Computed values

Measurements on unstrained MgO (rock-salt, Fm-3m) find a band gap of 7.8 eV (approximate). According to HSE06 hybrid DFT, h-BN-type MgO (+1.5% biaxial strain in (112̄0), no Poisson relaxation) has a theoretical smallest direct gap of 4.864 eV, an energy relative to the unstrained structure of 4.645 meV per atom and a mean in-plane stress σ_∥ (positive = tensile) of 4.524 GPa. In experiments on CuInTe2 (I-42d), the band gap is 0.95 eV. At the HSE06 hybrid DFT level, chalcopyrite CuInTe₂ shows a theoretical band-gap energy of 0.98 eV. At the SCAN0 level, scheelite SrWO₄ (ε_[110] = +1.6%, uniaxial) shows a theoretical band-gap energy of 7.07 eV. At the PET-MAD-S 1.6 (machine-learned potential) level, the magnesium carbide Mg₂C₃ in C2/m, no. 12 (-1.5% (100) biaxial strain) shows a lowest q = 0 optical phonon frequency ν_opt (minus sign if imaginary) of 231.8 1/cm. At the r2SCAN meta-GGA level, GeC in P6̄m2, no. 187 (-3% (0001) biaxial strain) shows a strain perpendicular to the (0001) plane of 0.533 %. According to DFT-LDA, the lanthanum lead oxide La₆Pb₃O₂ in I4/mmm, no. 139 has a density of electronic states g(E) within roughly 0.4 eV on either side of the Fermi level of 0.591 states/eV per atom. At the r2SCAN meta-GGA level, In₂PAs in Pmc2₁, no. 26 shows an average volume per atom of 27.1 Å^3/atom. According to HSE06 hybrid DFT, CdSiGeO₅ in C2/c, no. 15 has a theoretical smallest direct gap of 3.977 eV.